Computed values

With HSEsol, we obtain for a 2D sheet of Pt2SSe3 a theoretical max. energy gap near EF of 1.993 eV and a theoretical highest occupied to lowest unoccupied eigenvalue gap of 1.993 eV. Calculations on MgHgTe2 [I-42d] with LDA yield a mh* (harmonic average over directions) of 0.160 m0. Calculations on Ag replacing Zn in La3Zn2Ga [P4/mmm] (1 in every 8 substituted) with r²SCAN+SOC yield a density of states N(E) averaged over approximately EF ± 0.4 eV of 0.861 states/eV per atom. With PBEsol, we obtain for Te replacing As (site 3 of 3) in Al6As5Sb [P-4m2] (1 in every 20 substituted) an energy of substitution of 1.0 eV. Calculations on Mn7As4 [P-6m2] with PBEsol yield a density of states N(E) averaged over approximately EF ± 0.4 eV of 0.767 states/eV per atom, a spin polarisation in the vicinity of the Fermi level of -24.62 % and a largest atomic spin magnetic moment of 3.537 μ_B. Calculations on a (11-20) slab of Sc2SbS [R3m] (thickness t = 3.7 Å) with r2SCAN yield an average nearest-neighbor distance ⟨dNN⟩ of 2.535 Å, a separation of the film's two opposite outermost atomic planes of 3.203 Å and a closest atom–atom distance of 2.441 Å. Calculations on MAX-phase Mo2GaC with MS-PBEl yield a density of states N(E) averaged over approximately EF ± 0.4 eV of 0.559 states/eV per atom. Calculations on a neutral N vacancy (next to 3 Hf and 3 Nb) in HfNbN2 [P-6m2] (48-atom cell, from the pure elements) with PBEsol yield a defect formation enthalpy ΔHf of 3.2 eV. With HSE06, we obtain for a neutral W monovacancy in YWO4 [C2/c] (24-atom supercell) a density of states N(E) averaged over approximately EF ± 0.4 eV of 0.176 states/eV per atom. Calculations on a (101) slab of Sr2PdIn2Sn4 [I4/mmm] (thickness t = 17.0 Å) with PBEsol yield a work function φ of 3.8 eV. With r²SCAN+SOC, we obtain for Nb replacing W (site 1 of 5) in W5GeSi9 [I4mm] (Nb doping level: 5%) a density of states N(E) averaged over approximately EF ± 0.4 eV of 0.143 states/eV per atom. Calculations on a neutral Sb monovacancy (site 3 of 3) in Ga6AlSb7 [R3] (28-atom supercell, referenced to the pure elements) with LDA (remark: doubtful: it includes the strain energy of another functional's geometry) yield a defect formation enthalpy ΔHf of 3.4 eV. With HISS, we obtain for Ca3Pd2 [R-3] a density of states N(E) averaged over approximately EF ± 0.4 eV of 0.365 states/eV per atom. Calculations on a neutral Sb antisite on the Au site in AuInSb [F-43m] (48-atom supercell) with r2SCAN yield an average outward breathing displacement of the defect's nearest neighbours of 0.193 Å and a greatest distance moved by any host atom of 0.276 Å. With LDA, we obtain for Ca6SiGeN6 [R3] (remark: doubtful: it includes the strain energy of another functional's geometry) a ΔHf of -1.2 eV atom⁻¹. Calculations on V2CdCl6 [C2/m] with r2SCAN (remark: not the ground state) yield a net magnetization of 0.7 μ_B/atom. Calculations on IrPt3Ni3 [R-3] with r²SCAN+rVV10 yield a net magnetization of 0.6 μ_B/atom. With r2SCAN, we obtain for Pd5SnSi [P4/mmm] a length of lattice vector a of 3.973 Å and a c-axis length of 6.938 Å. Experimentally, it has a = 3.95, c = 6.959 Å (cell quoted from ICSD entry 649621). With r2SCAN, we obtain for P replacing C in Mn2ZnC [R-3m] (1 in every 7 substituted) a length of lattice vector a of 2.903 Å, a c-axis length of 19.27 Å, an average distance from the impurity site to the 6 nearest atoms of 2.188 Å and a volumetric strain based on volume per atom of 3.912 %. With HSE06, we obtain for a neutral S antisite on the Mn site (site 1 of 2) in graţianite (MnBi2S4) (28-atom supercell) (remark: not the ground state) a theoretical max. energy gap near EF of 0.650 eV, a theoretical highest occupied to lowest unoccupied eigenvalue gap of 0.315 eV, a total spin moment ms of the cell of 13 μ_B and a largest atomic spin magnetic moment of 4.504 μ_B. With PET-MAD-S 1.6 (machine-learned potential), we obtain for Ag8Cu [R-3] a K0 of 90 GPa. Calculations on a (100) slab of TiAl3N4 [I4/mmm] (thickness t = 10.3 Å) with r2SCAN yield a surface energy per unit area of 1.5 J m-2. With PBEsol+U, we obtain for neutral Cu in an interstitial position in La2BiFeO6 [R3] (30-atom supercell) a total spin moment ms of the cell of 14 μ_B and a largest atomic spin magnetic moment of 4.332 μ_B. With PBEsol, we obtain for Nb replacing Ti in Hf2ZrTiO8 [P-42m] (1 in every 4 substituted) an energy of substitution of 2.3 eV. With HSE06, we obtain for the (100) surface of Ca2CdSb2 [Cmc21] (9.2 Å film) a conduction band minimum below the vacuum level of 3.2 eV. With optB88-vdW, we obtain for a neutral N self-interstitial in VNCl4 [P-1] (36-atom supercell) a total spin moment ms of the cell of 3 μ_B and a largest atomic spin magnetic moment of 1.699 μ_B. With PBEsol, we obtain for a neutral Nb antisite on the Mo site (site 3 of 6) in TiNbMo14 [Cmmm] (32-atom supercell, referenced to the pure elements) a defect formation enthalpy ΔHf of 0.0 eV. With PBEsol, we obtain for a (10-10) slab of CsSnBi [P63mc] (thickness t = 7.9 Å) a surface energy per unit area of 0.4 J m-2. With N12, we obtain for CaRuCuSi2 [I-4m2] a density of states N(E) averaged over approximately EF ± 0.2 eV of 0.556 states/eV per atom. Calculations on a (010) slab of CaAu3Sn3 [P21/m] (thickness t = 9.4 Å) with r2SCAN yield a density of states N(E) averaged over approximately EF ± 0.2 eV of 0.368 states/eV per atom. With PBEsol, we obtain for the (100) surface of BaS3 [Aea2] (6.8 Å film) a surface energy per unit area of 0.3 J m-2. With r²SCAN+rVV10, we obtain for Ru replacing Fe in B2 iron monoaluminide (1 in every 16 substituted) (remark: doubtful) a density of states N(E) averaged over approximately EF ± 0.4 eV of 0.728 states/eV per atom, a spin polarisation in the vicinity of the Fermi level of -59.15 %, a total spin moment ms of the cell of 23.03 μ_B and a largest atomic spin magnetic moment of 2.886 μ_B.